| crystal | space group | case | lab value | theory | remark | result |
|---|---|---|---|---|---|---|
| GaYN₂ | P-4m2 | - | - | DFT (PBEsol) | without LO-TO splitting | maximum zone-center phonon frequency (no LO-TO splitting) 602 cm^-1 |
| BiSbTe₂I₂ | Pm | - | - | rVV10 | without LO-TO splitting | maximum zone-center phonon frequency (no LO-TO splitting) 157 cm^-1 |
| CdZnPb2Bi4 | I-4 | - | - | PET-OMAD-S (machine-learned potential) | without LO-TO splitting | maximum zone-center phonon frequency (no LO-TO splitting) 165 cm^-1 |
| PbMgSSe | P-6m2 | - | - | DFT-LDA | - | elastic modulus C13 44.70 GPa; elastic modulus C33 143.1 GPa; elastic modulus C44 29.99 GPa; Hill-averaged Poisson ratio 0.312; polycrystalline longitudinal elastic wave velocity v_l 4.025 km s⁻¹; aggregate shear-wave velocity V_S 2.103 km s⁻¹ |
| BaAg2Sn3 | P6/mmm | - | - | HSE06 hybrid DFT | - | lowest ω_opt(Γ) (< 0 if imaginary) 46.44 cm^-1 |
| TiNbS₃Te | P3m1 | - | - | optB88-vdW | doubtful: it includes the strain energy of another functional's geometry | ΔE_f -1.19 eV per atom |
| InCaN | P4/nmm | - | - | PET-MAD-S 1.6 (machine-learned potential) | - | average volume per atom 18.4 Å³ per atom |
| Ni₂Pt₅Co | I4/mmm | - | - | N12 | - | ΔE_f -0.06 eV per atom |
| ordered Ge₀.₃₇₅Si₀.₆₂₅ | P-4m2 | +3.6% biaxial strain parallel to (110), zero out-of-plane strain | - | r2SCAN meta-GGA | - | E(ε) − E(0) 32.09 meV/atom; average in-plane normal stress (+ tensile, − compressive) 6.420 GPa |
| Sc2AuAl3 | R-3m | - | - | r2SCAN meta-GGA | - | crystal density 5.694 g/cc; average nearest-neighbor distance 2.807 Å; a-axis length 5.362 Å; lattice parameter c 12.92 Å; average distance from the Au site to its 6 nearest neighbors 2.652 Å |
| ordered SrS₀.₂Se₀.₈ | I4/mmm | - | - | DFT (PBEsol) | - | elastic modulus C13 15.41 GPa; elastic modulus C33 109.6 GPa; elastic modulus C44 22.23 GPa; Hill-averaged Poisson ratio 0.234; polycrystalline longitudinal elastic wave velocity v_l 4.404 km s⁻¹; aggregate shear-wave velocity V_S 2.594 km s⁻¹ |
| 3R-tungsten disulphide | R3m | +0.5% uniaxial deformation along [11-20] | unstrained WS2 (3R, R3m): smallest direct gap 2.06 eV (77 K, A exciton transition energy, exciton binding not added) | GFN1-xTB (tight binding) | doubtful: it relaxed to a cell whose proportions differ from the given one's by over 8% | theoretical minimum vertical band gap 2.108 eV |
| NiTaTi₂ | P4/mmm | with the lattice vectors of Ti₂MoNi | - | r2SCAN meta-GGA | without LO-TO splitting | maximum zone-center phonon frequency (no LO-TO splitting) 299 cm^-1 |
| Be2CuGaS4 | I-42m | - | - | r2SCAN+D4 | - | total (electronic + ionic) dielectric constant 8.3 |
| In2Ga2Sb3As | P3m1 | - | - | PET-MAD-S 1.6 (machine-learned potential) | - | lowest ω_opt(Γ) (< 0 if imaginary) 32.17 cm^-1 |
| PtTi₂ScN | I4/mcm | - | - | DFT-LDA | - | average volume per atom 13.8 Å³ per atom |
| Li₂GeSeTe | P2₁/m | - | - | HSE06 hybrid DFT | - | theoretical minimum vertical band gap 1.786 eV |
| Mo₃V₄Zr | P4/mmm | - | - | PBEsol+SOC | - | theoretical E_gap 0.00 eV |
| hexagonal Sb₂Te | - | ε_biax = +0.75% in the (10-10) plane | - | HSE06+D3(BJ) | - | average volume per atom 29.8 Å³ per atom |
| GaAl₂K₃Sb₃H₃ | Cm | - | - | r2SCAN meta-GGA | - | total (electronic + ionic) dielectric constant 9.6 |
| SnInTi₆ | P-6m2 | - | - | DFT (PBEsol) | - | K_0 122 GPa |
| 8H-carborundum | - | -1.5% uniaxial deformation along [1-100] | unstrained SiC (3-layer polytype, F-43m): highest zone-centre phonon 795 cm⁻¹ (Raman) | DFT (PBEsol) | without LO-TO splitting | maximum zone-center phonon frequency (no LO-TO splitting) 949 cm^-1 |
| GaAgMg₂Te₄ | I-42m | +1.5% uniaxial deformation along [001] | - | r2SCAN meta-GGA | - | lowest ω_opt(Γ) (< 0 if imaginary) 40.74 cm^-1 |
| CaCsSbBr₆ | P312 | - | - | r2SCAN meta-GGA | - | a-axis length 7.408 Å; lattice parameter c 8.069 Å; crystal density 3.353 g/cc; average nearest-neighbor distance 2.923 Å |